Crystal & Symmetry & Case & observed & Method & Remark & Volume [Å³ per atom] \\
\hline
CsMgCuSe$_2$ & No. 67 & - & - & PET-OMat-S (machine-learned potential) & - & 29.7 \\
W4S5Se3 & P3m1 & - & - & HSE06+D3(BJ) & - & 17.5 \\
Ta$_2$W$_3$Ru$_4$ & No. 164 & - & - & DFT (PBEsol) & - & 15.3 \\
Ti$_3$Rh & No. 225 & - & - & HSEsol & not the ground state & 15.3 \\
In$_2$Al$_2$NP$_3$ & No. 156 & - & - & DFT (PBEsol) & - & 20.3 \\
NiSbTe & No. 156 & - & - & optB88-vdW & - & 23.7 \\
stannite Cu$_2$ZnSiTe$_4$ & - & - & - & DFT-LDA & - & 25.4 \\
ordered GaP$_{0.6}$Sb$_{0.4}$ & No. 160 & - & - & r2SCAN meta-GGA & - & 23.5 \\
A15 Ta$_3$Au & - & biaxial ε$_∥$ = +1%, (001) plane & unstrained Ta3Au (Pm-3n): volume 17.78 Å³/atom (diffraction) & TM & - & 17.8 \\
LaZnSi & No. 187 & biaxial ε$_∥$ = +2%, (0001) plane & - & PET-OMAD-S (machine-learned potential) & - & 22.0 \\
Na$_2$TlNbO$_4$ & No. 121 & biaxial ε$_∥$ = -1%, (001) plane & - & DFT-LDA & - & 15.5 \\
KAlSeTe & No. 24 & [010] axis strained uniaxially by +2.4% & - & DFT (PBEsol) & - & 32.0 \\